First-principles data

## NiP [Cmcm, #63]
AM05 results
atomic volume: 11.7 A^3/atom
experiment: NiP (Pbca): volume 12.72 Å³/atom (diffraction)

## TiVGe [P4/nmm, #129], under +2.4% shear between [001] and [110]
r2SCAN meta-GGA results
N(E) within ~0.2 eV of EF: 0.530 states/eV per atom
Drude ħω_p (rms average over x, y and z): 3.810 eV
bulk resistivity × MFP, directional mean: 13.73 10⁻¹⁶ Ω m²
E(ε) − E(0): 2.513 meV atom⁻¹
shear component of the stress tensor: 2.242 GPa